Measurements on Mn0.50Zn0.50 (alloy, β1, CsCl type, Pm-3m) find an ordered moment of 3.4 μB (for Mn, canted, total Mn moment, neutron diffraction). At the DFT (PBEsol) level, MnZn (P4/mmm) (spins parallel) shows a density of states within about 0.4 eV of the Fermi level of 0.758 states/eV per atom, a spin polarisation near the Fermi level of -36.22 % and a largest spin moment on one atom of 2.799 μB.

At the DFT-LDA level, Ni4Cd3Al (I4/mmm) shows a volume of 13 Å³ per atom.

At the HSE06 hybrid DFT level, Ti3MoSi4 (Pmmm) (+3% biaxial strain in the (001) plane, other dimensions held) shows a calculated band gap of 0.0 eV.

Experimentally, MgMoN2 (P63/mmc) has a volume of 9.68 Å³/atom (298 K, diffraction). According to r2SCAN meta-GGA, rocksaline MgMoN2 has a volume of 10 Å³ per atom.

At the r2SCAN meta-GGA level, Zr2NiBiP (P6_3/mmc) shows a density of 8.386 g/cm³, a mean distance to the nearest neighbour of 2.602 Å, a lattice constant a of 3.818 Å, a lattice constant c of 15.10 Å and a mean distance from the Bi site to its 6 nearest neighbours of 3.013 Å.

According to HSE06 hybrid DFT, VZnCd2Sn3 (C2/m) (remark: not the ground state) has a calculated band gap of 0.0 eV.

At the r2SCAN meta-GGA level, La4NiPdN4 (Cmmm) shows a lattice constant a of 5.293 Å, a lattice constant b of 12.49 Å, a lattice constant c of 5.287 Å, a density of 7.381 g/cm³ and a mean distance to the nearest neighbour of 2.155 Å.

At the PET-OMat-S (machine-learned potential) level, CrGe2 (P6222) shows an elastic constant C44 of 85.04 GPa, a Poisson's ratio (Hill average) of 0.301, a longitudinal speed of sound in a polycrystal of 5.963 km/s, a transverse speed of sound in a polycrystal of 3.180 km/s and an elastic Debye temperature of 437.4 K.

According to r2SCAN meta-GGA, C6I2N4Se2 (P2_1/c) (at 6 GPa) has a density of states within about 0.4 eV of the Fermi level of 0.154 states/eV per atom.

According to rev-vdW-DF2, AsOF (P2_1) (+0.5% biaxial strain in the (010) plane) has a longest distance from F to its first shell of neighbours of 1.824 Å and a strain normal to the (010) plane of -0.264 %.

According to MACE-MPA-0 (machine-learned potential), LuPt3Ge (P4mm) has an elastic constant C44 of 6.45 GPa, a Poisson's ratio (Hill average) of 0.364, a longitudinal speed of sound in a polycrystal of 2.637 km/s, a transverse speed of sound in a polycrystal of 1.218 km/s and an elastic Debye temperature of 153.2 K.

According to PET-MAD-S 1.6 (machine-learned potential), Na6CdSn2 (C2/m) (-3% biaxial strain in the (100) plane) has a volume of 28 Å³ per atom.

According to SevenNet-0 (machine-learned potential), In2Ga2PSb3 (R-3m) (remark: without LO-TO splitting) has a top optical phonon of 146 cm⁻¹.

At the r2SCAN meta-GGA level, Ti2MnNi2CoAl2 (P-4m2) shows a density of states within about 0.2 eV of the Fermi level of 0.577 states/eV per atom.

According to MS1, MnCo2Ga3 (P4/mmm) (remark: doubtful) has an energy of formation of -0.3 eV per atom.

At the PET-OMat-S (machine-learned potential) level, Ti3Au5 (P4/mmm) (+0.75% shear strain between [001] and [100]) shows an energy relative to the unstrained cell of 0.186 meV/atom and a shear stress of 0.464 GPa.

At the DFT (PBEsol) level, Cu5Ge (C2/m) shows a volume of 12 Å³ per atom.

According to mBJ, CaMoS4 (I4_1/a) has a mean electron mass of 1.01 electron masses.

At the HSE06+D3 level, C5FeO5 (C2/c) (-2.4% biaxial strain in the (100) plane) shows a calculated smallest direct gap of 4.913 eV.

At the optB86b-vdW level, TaSe2 (Fmm2) (+1% biaxial strain in the (010) plane) shows a density of states within about 0.2 eV of the Fermi level of 0.837 states/eV per atom and a mean Fermi velocity of 2.579 10⁵ m/s.

According to r2SCAN meta-GGA, Nb5Ru (P4/mmm) has a volume of 17 Å³ per atom.

In the lab, CCl3F3Si (C2/m) shows a volume of 21.24 Å³/atom (diffraction). According to r2SCAN+rVV10+SOC, CCl3F3Si (C2/m) has a volume of 20 Å³ per atom.

According to PBEsol+SOC, Rb3CrTe4 (I-43m) has a density of states within about 0.2 eV of the Fermi level of 0.584 states/eV per atom, a largest spin moment on one atom of 1.651 μB and a largest orbital moment on one atom, in size of 0.011 μB.

At the OFR2 level, Ba3TiO5 (P-43m) (remark: doubtful) shows a hole mass (harmonic mean over directions) of 1.131 m_e.

When Pb2O3 (P21/c) is measured, the formation enthalpy is -491.7 kJ/mol (298 K). According to SOGGA, Pb2O3 (P2_1/c) (remark: doubtful: it includes the strain energy of another functional's geometry) has an energy of formation of -1.0 eV per atom.

At the DFT (PBEsol) level, Sr4Ga2C (I4_1/amd) shows a density of states within about 0.4 eV of the Fermi level of 0.916 states/eV per atom.

At the r2SCAN meta-GGA level, Ga4B2As5Sb (P3m1) shows a volume of 21 Å³ per atom.

According to r2SCAN meta-GGA, AgAu2In (Cmc2_1) has a calculated band gap of 0.0 eV.

At the GW (G₀W₀@r2SCAN) level, RbYIn2Br6 (R3) (on the lattice of RbYIn2Cl6) shows a calculated band gap of 4.7 eV.

According to r2SCAN+D3(BJ), C16H10O4S10 (P-1) (at 2 GPa) has a longest distance from C to its first shell of neighbours of 1.490 Å and a change in volume of -10.62 %.

At the OFR2 level, Ti3CrC4 (Cmmm) shows a density of states within about 0.2 eV of the Fermi level of 0.306 states/eV per atom, a spin polarisation near the Fermi level of 45.16 % and a largest spin moment on one atom of 1.747 μB.

According to HSE06+D3, Ga2SeS (Cm) has a calculated smallest direct gap of 2.713 eV.